1. SeTeTi, atomically thin sheet, constrained to the MoSeTe lattice: GGA-PBE mean distance to the nearest neighbour 2.605 Å, height between the outermost atoms 3.837 Å, mean distance from the Ti site to its 6 nearest neighbours 2.668 Å
2. orthorhombic titanium orthosilicate (#65): GGA-PBE electron effective mass 0.83 electron masses
3. orthorhombic BiLi2SbTe4 (#51): GGA-PBE volume 29.6 Å³ per atom
4. trigonal ordered MoSe1.5Te0.5 (#156), +1.5% axial strain along [0001] at fixed cross-section: GGA-PBEsol calculated band gap 0.61 eV; vs observed: MoSe1.5Te0.5 (alloy, P63/mmc): optical gap = 1.42 eV (1 layer, photoluminescence peak)
5. monoclinic GeIn2O7Si (#8): GW (G₀W₀@PBE) calculated band gap 4.36 eV
6. rhombohedral Al2Ga5O12Y (#146): GFN1-xTB (tight binding) volume 10.5 Å³ per atom
7. rhombohedral SSb2SeTe (#160), (0001) plane strained biaxially by +1.5%, remaining dimensions unchanged: GLLB-SC electron effective mass 0.36 electron masses
8. monoclinic HfSb6Sr (#8), under 6 GPa pressure: GGA-PBE volume 25.8 Å³ per atom
9. rhombohedral ordered Hf0.25Zr0.5Ti0.25O2 (#166): MACE-MPA-0 (machine-learned potential) volume 10.8 Å³ per atom
10. Se4SnZr, atomically thin sheet, constrained to the VSnSe4 lattice: GGA-PBE density of states within about 0.2 eV of the Fermi level 0.172 states/eV per atom
11. tetragonal MoSi6W2 (#139): MACE-MPA-0 (machine-learned potential) volume 13.5 Å³ per atom
12. GeSi5N8 (Pm): GFN1-xTB (tight binding) hole mass (harmonic mean over directions) 1.849 m_e
13. rhombohedral ordered Hf0.4Zr0.6O2 (#166), under 4 GPa pressure: TPSS calculated band gap 3.58 eV
14. tetragonal O5SnW (#107): PET-OMAD-S (machine-learned potential) lowest optical phonon at the zone centre (negative if imaginary) -151.8 cm⁻¹
15. beta-BiPd, under biaxial strain of +1.6% in the (100) plane: GGA-PBEsol lattice constant a 8.565 Å, lattice constant b 7.312 Å, lattice constant c 10.76 Å, density 12.44 g/cm³, mean distance to the nearest neighbour 2.843 Å, shortest distance from Bi to its first shell of neighbours 2.836 Å; vs observed: BiPd (Cmc21): a = 8.707, b = 7.203, c = 10.662 Å (diffraction, on the paper's own axes); unstrained BiPd (sobolevskite, P63/mmc): density = 11.88 g/cm³ (X-ray density)
16. trigonal Se3TaTeW (#156), ε_[11-20] = -2.4%, uniaxial: PBE+D3(BJ) mean transverse strain 0.623 %
17. TaNbRu6 (P4/mmm), +1.5% uniaxial strain along [100], other dimensions held: SCAN density of states within about 0.2 eV of the Fermi level 1.134 states/eV per atom
18. tetragonal Cd4O4SbY (#123): GGA-PBE lattice constant a 4.746 Å, lattice constant c 8.196 Å, density 6.515 g/cm³, mean distance to the nearest neighbour 2.341 Å, shortest distance from Sb to its first shell of neighbours 2.982 Å, longest distance from Sb to its first shell of neighbours 2.982 Å
19. trigonal ordered HfS0.25Se1.75 (#156), under biaxial strain of +1% in the (0001) plane: optB88-vdW volume 25.6 Å³ per atom
20. monoclinic AlGa2N4Y (#6), ε_[100] = +1.6%, uniaxial: DFT-LDA volume 12.5 Å³ per atom
21. BiTaSe4, sheet, +1% uniaxial strain in its plane, at right angles to a shortest lattice vector, other dimensions held: GGA-PBEsol work function 5.65 eV
22. Pb2HfTiO6 (Fm-3m), +2.25% biaxial strain in the (001) plane: GW (G₀W₀@PBE) calculated smallest direct gap 2.545 eV
23. Cu2GaScO4 (P-3m1): PET-OMAD-S (machine-learned potential) volume 11.7 Å³ per atom
24. Si3C2Ge (Pm): PET-OMat-S (machine-learned potential) (remark: without LO-TO splitting) highest zone-center phonon 774 cm⁻¹
25. tetragonal Ca4OPSb (#107): GGA-PBE hole mass (harmonic mean over directions) 0.339 m_e
26. α-MnTe (P63/mmc), +0.5% uniaxial strain along [1-100]: GGA-PBE (remark: doubtful) density of states within about 0.2 eV of the Fermi level 0.167 states/eV per atom
27. Si5Ge3Sn2 (R3m): GFN1-xTB (tight binding) (remark: without LO-TO splitting) highest zone-center phonon 420 cm⁻¹
28. YScIn2N4 (Fmmm), +3% uniaxial strain along [010]: vdW-DF electron effective mass 0.16 electron masses
29. Ho4CrAs9 (C2/m): GGA-PBE formation energy -0.83 eV per atom
30. Cl6GeZn, atomically thin sheet, constrained to the ZnGeBr6 lattice: GGA-PBEsol (remark: without LO-TO splitting) highest zone-center phonon 325 cm⁻¹
31. cubic boron antimonide: DFT-LDA electron effective mass 0.31 electron masses
32. tetragonal B2CoFe (#119), under biaxial strain of -0.75% in the (001) plane: GGA-PBE lattice constant a 2.921 Å, lattice constant c 14.76 Å, density 7.196 g/cm³, mean distance to the nearest neighbour 1.951 Å, shortest distance from B to its first shell of neighbours 1.794 Å, longest distance from B to its first shell of neighbours 1.794 Å